DFT results

monoclinic Ni7Ir3 (C2/m, no. 12) by r²SCAN -> bulk modulus B0 247 GPa
Sr2YTaO6 (P21/c) by r2SCAN+rVV10 -> bulk modulus B0 154 GPa
Ca5VO6 (C2/m) by r2SCAN+U -> bulk modulus B0 125 GPa
orthorhombic AlVMoO7 (Pnma, no. 62) by r²SCAN -> bulk modulus B0 88 GPa
Zr5Sn3S (P63/mcm) by r²SCAN -> bulk modulus B0 121 GPa
monoclinic Sc3SiS2 (C2/m, no. 12) by r2SCAN+rVV10 -> bulk modulus B0 95 GPa
orthorhombic Pd2ZnSi (Cmcm, no. 63) by r²SCAN -> bulk modulus B0 150 GPa
monoclinic MnCu5 (C2/m, no. 12) by r²SCAN -> bulk modulus B0 145 GPa
tetragonal Al2TeSe4 (I4/m, no. 87) by r2SCAN+rVV10 -> bulk modulus B0 27 GPa
orthorhombic Y4AsTe3 (Cmmm, no. 65) by r2SCAN+rVV10 -> bulk modulus B0 69 GPa
monoclinic Ag4CdSi2S7 (Cc, no. 9) by r²SCAN -> bulk modulus B0 52 GPa
triclinic Ba7HgAl16O32 (P1, no. 1) by r²SCAN -> bulk modulus B0 85 GPa
HgGa4As4Se (R3m) by r2SCAN+rVV10 -> bulk modulus B0 70 GPa
Hf2Ti2N3 (C2/m) by PBEsol -> bulk modulus B0 230 GPa
BaLa2Te3 (P-3m1) by r2SCAN+rVV10 -> bulk modulus B0 49 GPa
ZrBe16Ge15As32 (P-4) by r²SCAN -> bulk modulus B0 76 GPa
cubic BaPdGa (P2_13, no. 198) by r²SCAN -> bulk modulus B0 49 GPa
tetragonal LaVO4 (I4_1/a, no. 88) by r²SCAN -> bulk modulus B0 135 GPa [expt.: LaVO4 (P21/c): bulk modulus = 106 GPa (equation of state)]
protoenstatite (MgSiO3) by r²SCAN -> bulk modulus B0 116 GPa [expt.: bulk modulus = 112 GPa (protoenstatite)]
Ti2Co7 (Fmmm) by r²SCAN -> bulk modulus B0 179 GPa
monoclinic Ni7SnGe12O32 (Cm, no. 8) by r2SCAN+U -> bulk modulus B0 152 GPa
BaMg2Si2O7 (Cmcm) by r2SCAN+rVV10 -> bulk modulus B0 88 GPa
SrSc2O2 (I4/mmm) by r2SCAN+rVV10 -> bulk modulus B0 46 GPa
orthorhombic CuMnHfSe4 (Imma, no. 74) by r²SCAN -> bulk modulus B0 70 GPa
cubic V8C7 (P4_332, no. 212) by LDA -> bulk modulus B0 286 GPa
Ca2YO3 (Immm) by r²SCAN -> bulk modulus B0 132 GPa
monoclinic Cs2Ga2As2O (C2/m, no. 12) by r2SCAN+rVV10 -> bulk modulus B0 35 GPa
monoclinic Ga4Se3S (Cm, no. 8) by r2SCAN+rVV10 -> bulk modulus B0 33 GPa
hexagonal RaSn3O4 (P-62c, no. 190) by r²SCAN -> bulk modulus B0 38 GPa
hexagonal ThRh2In (P6_3/mmc, no. 194) by r²SCAN -> bulk modulus B0 139 GPa
Co24Ni5 (I-43m) by r²SCAN -> bulk modulus B0 211 GPa
Mg4Te3Se (P-43m) by r2SCAN+rVV10 -> bulk modulus B0 41 GPa